First-principles data

Y2O3 (space group R-3c), -2.4% biaxial strain in the (11-20) plane by WC (remark: doubtful) -> hole mass (harmonic mean over directions) 1.642 m_e
STe3Zn4 (space group No. 215), (001)-plane biaxial strain: -0.8% by GGA-PBEsol -> hole mass (harmonic mean over directions) 0.204 m_e, energy relative to the unstrained cell 0.989 meV/atom, mean in-plane stress, positive in tension -0.592 GPa
SSb2Te2 (space group No. 160) by PBE+D3(BJ) -> hole mass (harmonic mean over directions) 0.183 m_e
Ga4AlAs5 (space group Imm2), -2.25% uniaxial strain along [100], other dimensions held by PBE+D3 -> hole mass (harmonic mean over directions) 0.108 m_e
double perovskite AgAsCl6Cs2 (space group No. 225) by GGA-PBEsol -> hole mass (harmonic mean over directions) 0.440 m_e
AlLaS8Ta2 (space group No. 5) by mBJ (remark: doubtful) -> hole mass (harmonic mean over directions) 0.702 m_e
O6PbSrTi2 (space group No. 123) by DFT-LDA (remark: doubtful) -> hole mass (harmonic mean over directions) 1.367 m_e
SSeW (space group No. 156), +0.75% strain applied along the [11-20] axis by GFN1-xTB (tight binding) -> hole mass (harmonic mean over directions) 0.810 m_e, energy relative to the unstrained cell 0.570 meV/atom, uniaxial stress, positive in tension 1.357 GPa
MgO2Sn (space group No. 11), -1% strain applied along the [010] axis by GGA-PBEsol -> hole mass (harmonic mean over directions) 1.204 m_e, energy relative to the unstrained cell 0.393 meV/atom, uniaxial stress, positive in tension -0.599 GPa
Al2Cu2Se3Te (space group No. 5), +1.6% strain applied along the [100] axis by GGA-PBEsol -> hole mass (harmonic mean over directions) 0.304 m_e
BaCaO6Ti2 (space group No. 123), at a pressure of 8 GPa by GGA-PBE (remark: doubtful) -> hole mass (harmonic mean over directions) 1.194 m_e
Hf2GeSiO8 (space group Pmmm) by GGA-PBE -> hole mass (harmonic mean over directions) 1.832 m_e
Cl9Rb3Sb2 (space group No. 150) by GGA-PBEsol -> hole mass (harmonic mean over directions) 0.813 m_e
AlB3N2P2 (space group Pmm2) by PBEsol+D3(BJ) -> hole mass (harmonic mean over directions) 0.338 m_e
H4Na2Pt (space group No. 139), (100)-plane biaxial strain: +3% by GGA-PBEsol (remark: doubtful) -> hole mass (harmonic mean over directions) 2.179 m_e
Al6HfO12Sr (space group No. 5), (001)-plane biaxial strain: +1.5% by GGA-PBE (remark: doubtful) -> hole mass (harmonic mean over directions) 3.443 m_e
IK (space group No. 225) by GGA-PBEsol -> hole mass (harmonic mean over directions) 0.978 m_e
AlGaMgO4 (space group No. 160), +2.4% biaxial (11-20) strain at constant perpendicular cell length by GGA-PBEsol -> hole mass (harmonic mean over directions) 1.348 m_e, energy relative to the unstrained cell 13.06 meV/atom, mean in-plane stress, positive in tension 8.382 GPa
CrBr3 (space group R-3), -0.5% biaxial strain in the (0001) plane by rev-vdW-DF2 -> hole mass (harmonic mean over directions) 2.790 m_e, largest spin moment on one atom 2.901 μB, energy relative to the unstrained cell 0.358 meV/atom, mean in-plane stress, positive in tension -0.373 GPa; vs measured: unstrained CrBr3 (rhombohedral layered, R-3): ordered moment = 2.74 μB (for Cr, 6 K, neutron powder diffraction)
GeMg2N4Si (space group No. 7) by GGA-PBEsol -> hole mass (harmonic mean over directions) 1.661 m_e
C2SiSn (space group No. 160) by r²SCAN -> hole mass (harmonic mean over directions) 0.402 m_e
B3N8Ta3 (space group No. 6) by DFT-LDA (remark: doubtful) -> hole mass (harmonic mean over directions) 1.050 m_e
ZB AsGa by PW91 -> hole mass (harmonic mean over directions) 0.067 m_e; vs measured: hole mass = 0.5 m_e (averaged)
Al4Bi2O9 (space group No. 55), (001)-plane biaxial strain: -1.5% by LAK -> hole mass (harmonic mean over directions) 1.815 m_e